DFT results

When Ge3N4 (phase not stated) is measured, the formation enthalpy is -67 kJ/mol (298 K). With SevenNet-0 (machine-learned potential), we obtain for gamma-Ge3N4 in Fd-3m a formation energy per atom of -0.01 eV atom⁻¹.
In experiments on LaAl2 (Fd-3m), the formation enthalpy is -150.62 kJ/mol (298 K). Calculations on C15 LaAl2 with PET-OMat-S (machine-learned potential) yield a formation energy per atom of -0.51 eV atom⁻¹.
With MACE-MPA-0 (machine-learned potential), we obtain for Ag1 Co1 Sb2 Y2 in R3m a formation energy per atom of -0.62 eV atom⁻¹.
Calculations on As1 Ga1 In2 P2 in Cc with PET-OMAD-S (machine-learned potential) yield a formation energy per atom of -0.25 eV atom⁻¹.
With PBEsol, we obtain for VMoWNbO8 in Pmmm (remark: doubtful) a formation energy per atom of -2.24 eV atom⁻¹.
Calculations on MgZnSe2 in R3m with PBE+D3 (remark: doubtful: it includes the strain energy of another functional's geometry) yield a formation energy per atom of -0.97 eV atom⁻¹.
With PBE+D3(BJ), we obtain for a 2D sheet of Mo1 S1 Se1 in Cm (1 ML) a formation energy per atom of -0.75 eV atom⁻¹.
With PBE, we obtain for Ca4SeS3O12 in Pm a formation energy per atom of -2.07 eV atom⁻¹.
With RPBE+D3, we obtain for Ga5PAs2Sb2 in Imm2 (remark: doubtful: it includes the strain energy of another functional's geometry) a formation energy per atom of -0.28 eV atom⁻¹.
With PET-OMat-S (machine-learned potential), we obtain for a 2D sheet of Hf1 S2 Te1 in P2_1/m (1 ML) (remark: doubtful: it includes the strain energy of another functional's geometry) a formation energy per atom of -1.04 eV atom⁻¹.
In experiments on Hf1 O4 Ti1 (orthorhombic alpha-PbO2 type, disordered, Pbcn), the formation enthalpy is -2034 kJ/mol (powder, 298 K, oxide-melt solution calorimetry with tabulated oxide enthalpies). With optB88-vdW, we obtain for Hf1 O4 Ti1 in P2/c a formation energy per atom of -3.61 eV atom⁻¹.
With LDA, we obtain for As1 Cd1 Hg1 I1 in R3m a formation energy per atom of -0.24 eV atom⁻¹.
Calculations on Au3Ag2 in Immm with PBE (remark: doubtful: it includes the strain energy of another functional's geometry) yield a formation energy per atom of 0.00 eV atom⁻¹.
With PBEsol, we obtain for Al2 B4 N5 P1 in C222 a formation energy per atom of -0.79 eV atom⁻¹.
In the lab, TiO2 (P42/mnm) shows a formation enthalpy of -943.9 kJ/mol (298 K, CODATA review of thermochemical data). Calculations on rutile TiO2 in P4_2/mnm with LDA yield a formation energy per atom of -3.45 eV atom⁻¹.
With revPBE, we obtain for Li2TaNbO6 in R3 a formation energy per atom of -2.59 eV atom⁻¹.